* hexagonal dipotassium disulfide in #194, started as wurtzite: rSCAN density of electronic states g(E) within roughly 0.2 eV on either side of the Fermi level 3.341 states/eV per atom, average v_F 0.701 10⁵ m/s
* rhombohedral Fe2CoPd3Ni2 in #160: r2SCAN density of electronic states g(E) within roughly 0.2 eV on either side of the Fermi level 0.926 states/eV per atom, spin polarization near E_F -66.60 %, highest spin moment of any atom 3.141 Bohr magnetons
* MAX-phase Mo2GaC, -0.75% uniaxial strain along [11-20]: r2SCAN density of electronic states g(E) within roughly 0.2 eV on either side of the Fermi level 0.534 states/eV per atom, E_strained − E_unstrained 0.434 meV atom⁻¹, uniaxial stress σ (positive in tension) -1.465 GPa
* rhombohedral Sc4AuAg2In in #166: BEEF-vdW density of electronic states g(E) within roughly 0.2 eV on either side of the Fermi level 0.975 states/eV per atom
* cubic Rh2MnGa in #225, on the lattice of Co2MnGa: LAK density of electronic states g(E) within roughly 0.2 eV on either side of the Fermi level 0.461 states/eV per atom, average v_F 3.060 10⁵ m/s, spin polarization near E_F 78.01 %, highest spin moment of any atom 3.486 Bohr magnetons
* monoclinic RuCo6 in #12: r2SCAN density of electronic states g(E) within roughly 0.2 eV on either side of the Fermi level 0.696 states/eV per atom, spin polarization near E_F -53.14 %, highest spin moment of any atom 1.895 Bohr magnetons
* L12 Fe3Ga: HISS (remark: doubtful: the cells may be in different spin or electronic states, so their differences needn't come from the stated change) density of electronic states g(E) within roughly 0.2 eV on either side of the Fermi level 0.331 states/eV per atom, spin polarization near E_F -32.67 %, highest spin moment of any atom 2.879 Bohr magnetons; vs measured: Fe3Ga (Fm-3m): ordered moment = 1.7 μB (for Fe)
* orthorhombic V6Cu3Ag in #38, -1% biaxial strain in the (100) plane: vdW-DF2 density of electronic states g(E) within roughly 0.2 eV on either side of the Fermi level 0.798 states/eV per atom
* monoclinic CoCr2Se4 in #12, +3% biaxial strain in the (001) plane: HSE06 density of electronic states g(E) within roughly 0.2 eV on either side of the Fermi level 0.213 states/eV per atom, spin polarization near E_F 79.62 %, highest spin moment of any atom 3.160 Bohr magnetons
* AgAl in Cmmm: SCAN (remark: doubtful) density of electronic states g(E) within roughly 0.2 eV on either side of the Fermi level 0.317 states/eV per atom
* cubic FeRhPdGa in #216: LDA (VWN) density of electronic states g(E) within roughly 0.2 eV on either side of the Fermi level 1.108 states/eV per atom, average v_F 2.139 10⁵ m/s, spin polarization near E_F -70.00 %, highest spin moment of any atom 2.996 Bohr magnetons
* C40 TiSi2 in P6222, -2% biaxial strain in the (10-10) plane: LDA density of electronic states g(E) within roughly 0.2 eV on either side of the Fermi level 0.393 states/eV per atom, E_strained − E_unstrained 15.08 meV atom⁻¹, avg. in-plane stress (+ = tension) -9.259 GPa